First-principles data

With hybrid DFT (HSE06), we obtain for Cu<sub>3</sub>NaTe<sub>2</sub> [C2/m] a calculated band gap of 0.73 eV.

With hybrid DFT (HSE06), we obtain for ClCrRbS [P4/nmm] a calculated band gap of 2.10 eV.

Measurements on Bi4O7 (P-1) find a band gap of 1.82 eV (powder, UV-vis diffuse reflectance). With r²SCAN+rVV10, we obtain for Bi<sub>4</sub>O<sub>7</sub> [P-1] a calculated band gap of 1.50 eV.

With hybrid DFT (HSE06), we obtain for stannic selenite [P2<sub>1</sub>/c] a calculated band gap of 4.95 eV.